Simulation summary

* HgMgI₄ (space group No. 11), 2D sheet, 2-layer-thick film: HSE06@PBE EA 4.05 eV
* α-cesium hydrogen difluoride (space group No. 140), point defect Vac_{H}⁰, 32 atoms/cell: PBE0@PBE (remark: doubtful) theoretical widest band gap in the vicinity of the Fermi level 5.085 eV
* rutile VO2 (space group P42/mnm), W substituting for V, 1 in 8: r2SCAN lattice parameter a 4.583 Å, c-axis length 2.882 Å, mean distance between the dopant and its 6 nearest neighbours 1.921 Å, relative change in volume per atom 3.366 %
* IGZO (space group No. 74), point defect Vac_{O}⁰ (next to 2 Ga, 1 In and 1 Zn), 28 atoms/cell: r2SCAN+D4 theoretical widest band gap in the vicinity of the Fermi level 1.859 eV, theoretical E_gap (HOMO-LUMO) 1.859 eV; vs experiment: undoped InGaZnO4 (R-3m): band gap = 3.27 eV (powder, optical gap)
* (001)-oriented ZnAgCa surface (space group No. 12), t_film = 21.1 Å: optB88-vdW DOS near EF (about ±0.2 eV) 0.537 states/eV per atom
* (110)-oriented MoW₄ surface (space group No. 12), t_film = 12.7 Å: optB88-vdW (remark: doubtful: it includes the strain energy of another functional's geometry) surface energy per unit area 3.67 J m⁻²
* orthorhombic GeS (space group Pnma), sheet, 2 layers: rev-vdW-DF2 EA 3.70 eV; vs experiment: GeS (Pnma): electron affinity = 4.11 eV (photoemission ionisation energy minus band gap)
* germanium(IV) sulfide (space group No. 137), 2D sheet, 1L: PBE+D3 ionization potential 5.65 eV
* Sb2Te3 (space group R-3m), Mg substituting for Sb, 1 in 14: PBE+D3(BJ) lattice parameter a 4.246 Å, c-axis length 29.92 Å, mean distance between the dopant and its 6 nearest neighbours 2.970 Å, relative change in volume per atom -0.928 %
* (0001)-oriented ruthenium metal surface, t_film = 8.5 Å: PBE (remark: doubtful: it includes the strain energy of another functional's geometry) surface energy per unit area 2.64 J m⁻²
* Ta2O2F3 (space group C2/c), Nb substituting for Ta, 1 in 8: optB88-vdW (remark: doubtful) DOS near EF (about ±0.4 eV) 0.367 states/eV per atom
* (11-20)-oriented AlGaNP surface (space group No. 160), t_film = 6.9 Å: r2SCAN surface energy per unit area 0.49 J m⁻²
* VWSi (space group P-62m): r2SCAN E_f -0.28 eV/atom
* PtBaSi₃ (space group No. 107), point defect Ptᵢ⁰, 25 atoms/cell: r2SCAN DOS near EF (about ±0.4 eV) 0.296 states/eV per atom
* (11-20)-oriented MoSi₃C₄ surface (space group No. 156), t_film = 6.2 Å: PET-OMat-S (machine-learned potential) surface energy per unit area 2.17 J m⁻²
* (001)-oriented Li₄NF surface (space group No. 88), t_film = 4.9 Å: PBEsol+D3 surface energy per unit area 1.15 J m⁻²
* low cristobalite (silicon dioxide), point defect Vac_{O}⁰, 24 atoms/cell: PBE (remark: doubtful) largest host-atom relaxation distance 0.934 Å
* α-BFO, point defect Cd_{Bi}, 1 in every 6 substituted: revPBE (remark: doubtful: it includes the strain energy of another functional's geometry) substitution energy 0.75 eV
* CaCuP (space group P63/mmc), (11-20) surface, 8.1 Å film: PBE mean nearest-neighbour (NN) spacing 2.471 Å, slab thickness between the outermost nuclei 6.064 Å, shortest interatomic contact 2.238 Å
* InGaP2 (space group Pm), Sn substituting for P (site 4 of 6), 1 in 12: PBEsol lattice parameter a 7.031 Å, unit-cell parameter b 3.979 Å, c-axis length 9.992 Å, mean distance between the dopant and its 4 nearest neighbours 2.622 Å, relative change in volume per atom 2.738 %
* ZrTiN2 (space group R-3m): LDA cell volume per atom 10.4 Å3/atom
* rock-salt vanadium monocarbide (space group No. 225): r2SCAN lattice parameter a 4.148 Å, mass density 5.858 g/cm3, mean nearest-neighbour (NN) spacing 2.074 Å, shortest interatomic contact 2.074 Å; vs experiment: a = 4.165 Å (B1), density = 5700 kg/m³
* Nb₂LiNaO₆ (space group No. 146): MACE-MPA-0 (machine-learned potential) elastic stiffness coefficient c44 17.20 GPa, VRH Poisson's ratio 0.294, polycrystalline longitudinal sound velocity 5.215 km/s, vt (polycrystal) 2.815 km/s, ΘD (elastic) 402.0 K
* TiHfS₂Se₂ (space group No. 10): LDA DOS near EF (about ±0.2 eV) 0.138 states/eV per atom
* Cd2SSe (space group P1), As substituting for S (site 1 of 3), 1 in 6: HSE06+D3(BJ) (remark: doubtful) total spin moment per cell 0.000 μB, largest local spin magnetic moment μ_spin 0.000 μB
* HfN (space group P63/mmc), (10-10) surface, 10.8 Å film: BLYP DOS near EF (about ±0.2 eV) 0.374 states/eV per atom
* Zr₂Hf₂Se₃STe₄, 2D sheet: PBE (remark: doubtful: it includes the strain energy of another functional's geometry) mixing energy relative to isostructural HfZrSe₂Te₂ and HfZrS₂Te₂ sheets -0.377 meV per atom
* Al₃La₃N₂O₆ (space group No. 8), point defect Vac_{La}⁰ (next to 1 N and 3 O), 28 atoms/cell: r2SCAN total spin moment per cell 3 μB, largest local spin magnetic moment μ_spin 1.056 μB
* (100)-oriented WVN₂ surface (space group No. 44), t_film = 4.2 Å: PBE mean nearest-neighbour (NN) spacing 2.024 Å, slab thickness between the outermost nuclei 2.671 Å, shortest interatomic contact 1.988 Å
* RuSeTe (space group No. 31), point defect Se_{Ru}⁰, 24-atom supercell, referenced to the pure elements: SevenNet-l3i5 (machine-learned potential) formation enthalpy 1.76 eV
* Mg2Cd2HgTeSe4 (space group C2), (100) surface, 14.5 Å film: PBEsol (remark: doubtful: the cells may differ in a second way, such as a distortion that only some of them made, so their differences needn't come from the stated change) EA 4.65 eV
* AgAl (space group R-3m): EAM (force field) (remark: doubtful: it relaxed to a cell whose proportions differ from the given one's by over 8%) cell volume per atom 16.6 Å3/atom